First-principles data

PBEsol+DMFT run on Al3Ga2NiSc3 (space group P31m, no. 157), substitutional Hg impurity at the Ga site, 1 in 6 finished: largest persistent d-electron local moment in the paramagnet = 0.000 μB, largest unscreened (instantaneous) d-shell local moment = 0.989 μB
TM run on Al3RhIr2Zr3 (space group P31m, no. 157), neutral missing Ir atom, 27-atom cell finished: density of electronic states g(E) within roughly 0.4 eV on either side of the Fermi level = 0.615 states/eV per atom
HSE06 run on GeSi8C3 (space group Pmm2, no. 25) finished: density of electronic states g(E) within roughly 0.4 eV on either side of the Fermi level = 0.056 states/eV per atom
LAK run on Ga2Pd4YCa (space group P-6m2, no. 187), neutral Y antisite on the Ga site, 32-atom cell, from the pure elements (remark: doubtful: it includes the strain energy of another functional's geometry) finished: formation energy = 1.13 eV
optB88-vdW run on rock-salt lead monoselenide (space group Fm-3m, no. 225) finished: strong-absorption onset (α = 10 μm⁻¹) = 1.364 eV, 589 nm reflectivity = 56.92 %, optical constant n at 589 nm = 5.896, optical extinction coefficient at a wavelength of 589 nm = 2.681, optical constant n at 193 nm = 0.911, optical extinction coefficient at a wavelength of 193 nm = 1.285 [experiment: refractive index 4.64 (at 826.6 nm)]
HSE06 run on ZrTiNbSb (space group I4/mmm) finished: θ_D^el = 378.2 K
r2SCAN+rVV10 run on Mn2Cl2BrI (space group Cm, no. 8), neutral missing Cl atom (site 2 of 2), 24-atom cell (remark: doubtful: the cell, or its vacuum, may be too small for this result) finished: calculated largest spacing between adjacent energy levels near the Fermi level = 1.114 eV, calculated energy gap between occupied and unoccupied states = 0.492 eV
r2SCAN run on InTi2Ba3O9 (space group P-3m1, no. 164), neutral B interstitial, 30-atom cell, from the pure elements (remark: doubtful) finished: formation energy = -3.13 eV
r2SCAN run on LiAg3Ru2O6 (space group C2/m), (010) surface, 8.9 Å film finished: average nearest-neighbour interatomic distance = 1.959 Å, geometric slab thickness excluding atomic radii = 8.759 Å, smallest interatomic separation = 1.770 Å
Hartree-Fock run on triclinic cupric tungstate (space group P-1, no. 2) (remark: not the ground state) finished: maximum spin magnetic moment on a single atom = 0.950 μB [experiment: ordered moment 0.67 μB (triclinic cuproscheelite, for Cu)]
r2SCAN run on LuHCl, neutral Cl vacancy in a sheet, 24-atom cell (remark: doubtful) finished: WF = 3.81 eV
r2SCAN run on Ag4Al3GaSe8 (space group P1) finished: volume per atom = 24.8 A^3/atom
r2SCAN run on ordered Ta0.25Nb0.75C (space group Pm-3m, no. 221) finished: density of electronic states g(E) within roughly 0.4 eV on either side of the Fermi level = 0.348 states/eV per atom, ΔE_mix vs. Fm-3m NbC and Fm-3m TaC = 1.580 meV/atom
PBEsol run on FeCrSi (space group F-43m, no. 216), (110) slab, 13.1 Å film finished: WF = 4.73 eV
BEEF-vdW run on Y4AsSe3 (space group Cmmm, no. 65), neutral native Se interstitial, 32-atom cell, from the pure elements (remark: doubtful: it includes the strain energy of another functional's geometry) finished: formation energy = 1.90 eV
PET-MAD-S 1.6 (machine-learned potential) run on Sc5SiSe3S (space group Cm, no. 8) finished: bulk elastic modulus = 82 GPa
MS0 run on In6N5As (space group Cm, no. 8), neutral H interstitial, 36-atom cell, from the pure elements (remark: doubtful: it includes the strain energy of another functional's geometry) finished: formation energy = 0.24 eV
LDA run on Cs4H3Br (space group Pmmm, no. 47) finished: E_form = -0.69 eV per atom
vdW-DF3-opt2 run on W2Ta5CN6 (space group P3m1, no. 156) finished: density of electronic states g(E) within roughly 0.4 eV on either side of the Fermi level = 0.305 states/eV per atom
PBEsol run on RhRu, (10-11) film, about 9 Å thick ({20-21} on the underlying hexagonal axes) finished: WF = 4.79 eV
PBEsol run on Mg8ScPt6 (space group R-3), (0001) surface, 10.8 Å film finished: calculated bandgap energy = 0.00 eV
r2SCAN run on Fe2CrV (space group F-43m, no. 216) (remark: doubtful) finished: density of electronic states g(E) within roughly 0.4 eV on either side of the Fermi level = 0.846 states/eV per atom, spin polarisation of the electronic states near the Fermi level = 53.79 %, modulus of rigidity (Hill average) = 112.6 GPa, Young's modulus (Voigt–Reuss–Hill average) = 274.4 GPa, elastic stiffness constant C11 = 301.8 GPa, elastic stiffness constant C12 = 92.93 GPa
r2SCAN run on copper metagermanate, neutral missing O atom (site 2 of 3) in a sheet, 30-atom cell, from the pure elements (remark: not the ground state) finished: formation energy = 3.52 eV
HSE06 run on MnBaAs2O8 (space group C2/m, no. 12), (100) slab, 8.1 Å film (remark: not the ground state) finished: surface energy = 1.42 J/m^2